DFT results

DFT (PBEsol) predicts that Nb2PbO6 (R3) (+1.5% biaxial strain parallel to (0001)) has a strain energy per atom of 3.344 meV per atom and an avg. in-plane stress (+ = tension) of 2.987 GPa.
DFT (PBE) gives SnZrSr2O6 (P4/mcc) a ΔHf of -2.74 eV per atom.
SevenNet-0 (machine-learned potential) predicts that Pb2Zr2SrBa3O12 (I4mm) has a lowest Γ-point phonon frequency excluding acoustic modes (imaginary reported as negative) of -129.4 cm^-1.
Experimentally, AuI (P42/ncm) has a bulk modulus of 18.1 GPa (295 K, synchrotron powder XRD in a diamond-anvil cell to 3.3 GPa). DFT-LDA gives AuI (P42/ncm) a bulk modulus K of 24 GPa.
rev-vdW-DF2 predicts that VMnNP (Cc) (remark: doubtful: the average over energy may be far from the value at the Fermi level itself, and can even change the other way) has a mean density of states in a window of roughly ±0.4 eV centred on EF of 0.787 states/eV per atom.
r2SCAN meta-GGA predicts that ordered NiGe0.5Si0.5 (Pmn21) (under uniaxial strain of +2% in the [100] direction, other dimensions fixed) has a computed energy gap of 0.00 eV.
DFT (PBE) predicts that β-quartz SiO2 (-3% biaxial strain parallel to (11-20)) has an avg. in-plane stress (+ = tension) of -5.941 GPa.
DFT (PBE) predicts that NiFeSi2O6 (R-3) (+2% biaxial strain parallel to (0001)) has a mean density of states in a window of roughly ±0.2 eV centred on EF of 0.493 states/eV per atom, a near-EF spin polarization of -100 %, a max. atomic spin moment ms of 3.724 μB, a strain energy per atom of 6.972 meV per atom and an avg. in-plane stress (+ = tension) of 5.262 GPa.
Experiment gives Pt3Mn (cP4, Pm-3m) at ambient pressure a = 3.9 Å. DFT (PBEsol) predicts that Cu3Au-type Pt3Mn (at a pressure of 3 GPa) has a lattice parameter a of 3.857 angstrom, a density of 18.53 g/cm3, a ⟨dNN⟩ of 2.727 angstrom, a minimum first-shell coordination distance d_min of Mn of 2.727 angstrom, a d_max from Mn to its first coordination shell of 2.727 angstrom and a change in cell volume of -1.156 %.
PBE+U predicts that Ru4Eu2Mg17 (I-42m) has a max. atomic spin moment ms of 6.750 μB.
HSE06@PBE gives a sheet of CdI2 a computed direct band gap of 3.620 eV.
r2SCAN meta-GGA predicts that Sc2GaAlO6 (P-6m2) (-3.6% biaxial strain in the (0001) plane, other dimensions held) has a computed energy gap of 4.26 eV.